Computed values

According to r²SCAN, Ag5(BF4)F4 (space group No. 82) has a ΔE_hull of 88 meV/atom, an energy of cohesion of 3.62 eV atom⁻¹ and a mass density of 5.68 g/cm³.
At the r²SCAN level, MgIn2TiO6 (magnesium indium titanium oxide) (space group No. 146) shows a largest longitudinal piezoelectric stress constant of 1.80 C/m², a highest longitudinal piezoelectric charge constant d of 8.4 pC/N, a largest piezoelectric shear constant d of 14.7 pC/N, an absolute hydrostatic piezoelectric constant d_h of 7.9 pC/N, a max. longitudinal piezo voltage constant g of 50.2 mV m/N and a maximum k_t² of 8.2 %.
At the r²SCAN level, ordered In0.5Al0.5N (space group No. 122) (remark: signs depend on the cell's orientation) shows an ionic contribution to the Pockels coefficient r41 of 0.94 pm/V and an ionic contribution to the Pockels coefficient r63 of 0.82 pm/V.
According to r²SCAN+rVV10, ordered Cd0.875Zn0.125Te (space group No. 216) has an average linear CTE at 100 K of 2.9 ppm/°C, an average linear CTE at 200 K of 4.9 ppm/°C, an average linear CTE at 300 K of 5.3 ppm/°C, an average linear CTE at 400 K of 5.5 ppm/°C, an average linear CTE at 500 K of 5.6 ppm/°C and an average linear CTE at 700 K of 5.6 ppm/°C.
According to r²SCAN, Ti2NbC (space group C2/m) has a vibrational contribution to the free energy at 50 K of 59 meV/atom, a vibrational contribution to the free energy at 100 K of 57 meV/atom, a vibrational contribution to the free energy at 200 K of 46 meV/atom, a vibrational contribution to the free energy at 298 K of 27 meV/atom, a vibrational contribution to the free energy at 600 K of -69 meV/atom and a vibrational contribution to the free energy at 1000 K of -253 meV/atom.
At the r²SCAN level, Ba2AlH7 (barium aluminum hydride) (space group No. 15) shows an rms displacement u_rms of Ba along [100] at T = 298 K of 0.100 Å, an rms displacement u_rms of Ba along [010] at T = 298 K of 0.109 Å, an rms displacement of Ba along c at 298 K of 0.107 Å, an rms displacement u_rms of Al along [100] at T = 298 K of 0.096 Å, an rms displacement u_rms of Al along [010] at T = 298 K of 0.106 Å and an rms displacement of Al along c at 298 K of 0.105 Å.
According to r²SCAN + SOC, holes in ordered In0.875Al0.125P (space group No. 216) has a thermopower at 300 K for a doping level of 1e+18 cm⁻³ of 535 uV/K, a thermopower at 300 K for a doping level of 1e+19 cm⁻³ of 340 uV/K, a thermopower at 300 K for a doping level of 1e+20 cm⁻³ of 167 uV/K and a thermopower at 300 K for a doping level of 1e+21 cm⁻³ of 51 uV/K.
At the HSE level, RbSm(CO3)2 (space group No. 15) shows a high-frequency relative permittivity of 2.62, a n of 1.62, a birefringence of 0.104, a R (below E_g) of 0.056 and an electronic part of the polarisability (α_el) of 11.8 Å³ per formula unit.
Measurements on BaCO3 (Pnma) find a highest zone-centre phonon of 1520 cm⁻¹ (unpolarised Raman). At the r²SCAN level, monoclinic BaCO3 (space group No. 11) (remark: without LO-TO splitting) shows a top zone-centre optical mode of 1441 cm-1.
According to r²SCAN, ordered W0.75Mo0.25 (space group No. 71) has a plasma energy ħω_p along a of 7.5 eV, a b-axis plasma energy of 7.5 eV and a c-axis plasma frequency of 7.6 eV.
At the r²SCAN level, Ag4Au4In intermetallic (space group No. 139) shows a percentage lattice strain Δa/a at 1% volume dilatation of 0.38 and a Δc/c (%) per 1% ΔV/V of 0.23.
At the r²SCAN level, Co5FeS8 (cobalt iron sulfide) (space group No. 216) shows a one-dimensional rms displacement of Co atoms at 298 K of 0.066 Å, a one-dimensional rms displacement of Fe atoms at 298 K of 0.078 Å and a one-dimensional rms displacement of S atoms at 298 K of 0.071 Å.